DFT results

D019 Ir3Mo ((0001) biaxial strain, ε = +0.75%) was studied in r²SCAN, where its volume per atom equals 14.5 Å³ per atom. As measured, unstrained Ir3Mo (P63/mmc) has a volume of 14.29 Å³/atom (diffraction).
D03 AlCu3 (+1% uniaxial strain parallel to [001]) was studied in LDA, where its lowest zone-center optical phonon frequency (negative if imaginary) equals 164.4 cm^-1.
Within GW (G₀W₀@HSE06), Sc3InN4 (Pm-3m) (at 3 GPa) is found to have a theoretical electronic band gap of 1.22 eV.
CuGaHf (P-6m2) was studied in HSE06 (remark: without LO-TO splitting), where its highest Γ-point phonon frequency equals 249 cm^-1.
Au2Sb2Sn (C2/m) was studied in r²SCAN, where its near-Fermi-level density of states (DOS, window half-width ≈ 0.4 eV) equals 0.444 states/eV per atom.
Within r²SCAN, GeMg4Se5 (I4/m) is found to have a volume per atom of 21.0 Å³ per atom.
chalcopyrite As2CdSn ((110) biaxial strain, ε = +0.8%) was studied in LDA, where its lowest zone-center optical phonon frequency (negative if imaginary) equals 45.23 cm^-1.
Within vdW-DF, Co2Ir2Sb4Se3Te (P1) (remark: doubtful) is found to have a reciprocal of the direction-averaged inverse hole effective mass of 0.379 m_0.